{"compound": "Ti3Nb2C4", "space_group": "C2/m", "system": "(001) surface, 19.6 Å film", "method": "HISS", "remark": "doubtful: it includes the strain energy of another functional's geometry", "surface energy [J/m²]": 2.70}
{"compound": "LaNiCuSi2", "space_group": "No. 129", "method": "PET-OMat-S (machine-learned potential)", "elastic constant C44 [GPa]": 84.18, "Poisson's ratio (Hill average)": 0.263, "longitudinal speed of sound in a polycrystal [km/s]": 5.590, "transverse speed of sound in a polycrystal [km/s]": 3.172, "elastic Debye temperature [K]": 411.6}
{"compound": "MgZr3", "space_group": "No. 166", "method": "PBEsol", "remark": "without LO-TO splitting", "highest zone-center phonon [cm⁻¹]": 238}
{"compound": "MoN", "space_group": "No. 156", "method": "vdW-DF3-opt2", "density of states within about 0.4 eV of the Fermi level [states/eV per atom]": 0.568}
{"compound": "AgMnO4", "space_group": "P21/c", "method": "HSE06", "theoretical smallest direct gap [eV]": 2.083}
{"compound": "Ba2BiNbO6(010) surface", "space_group": "No. 12", "system": "film 6.0 angstroms in thickness", "method": "r2SCAN", "theoretical band gap [eV]": 3.48, "experimental value": "Ba2BiNbO6 (double perovskite, R-3): band gap 2.8 eV (film, 300 K, UV-vis-NIR absorption)"}
{"compound": "NbWO4(110) surface", "space_group": "No. 109", "system": "film 7.3 angstroms in thickness", "method": "HSE06", "work function [eV]": 4.83}
{"compound": "KNaPdS2", "space_group": "No. 36", "method": "PET-OMat-S (machine-learned potential)", "volume [Å³ per atom]": 23.0}